DFT results

| Crystal | Space group | Case | Functional | Remark | Result | experimental value |
|---|---|---|---|---|---|---|
| ordered GaAs0.4Sb0.6 | I-4m2 | - | evGW0@r2SCAN | - | calculated band gap 0.98 eV | - |
| ordered CoIr2Ga0.5Al0.5 | P4/mmm | - | LDA | - | single-crystal elastic constant C13 257.9 GPa; single-crystal elastic constant C33 322.1 GPa; single-crystal elastic constant C44 141.3 GPa; maximum local spin moment 1.842 Bohr magnetons; M_orb for the most magnetic atomic species 0.065 Bohr magnetons; Poisson's ratio (Voigt–Reuss–Hill average) 0.371 | - |
| SrNbNO2 | Ima2 | - | revM06 | - | calculated E_g (direct) 4.608 eV | SrNbNO2 (alloy, I4/mcm): band gap 1.9 eV (optical absorption edge) |
| ordered Ta3W0.5Mo0.5 | I4/mmm | - | r2SCAN | - | DOS near E_F (about ±0.2 eV) 1.061 states/eV per atom | - |
| ordered Ba0.5Ca0.5IrO4 | C2 | - | BLYP | doubtful: it includes the strain energy of another functional's geometry | formation energy -1.70 eV/atom | - |
| O7Si2Ti2 | C2/m | uniaxial strain ε = +0.75% along [010] | HSE06 | doubtful: the run may have ended in a false, metastable or unconverged electronic or spin state | maximum local spin moment 0.873 Bohr magnetons | - |
| Cu3Au-type Ir3V | - | - | PBEsol+SOC | - | calculated band gap 0.00 eV | - |
| BaTi2InO6 | Cm | - | SevenNet-l3i5 (machine-learned potential) | - | lowest q = 0 optical phonon frequency ν_opt (minus sign if imaginary) 66.57 1/cm | - |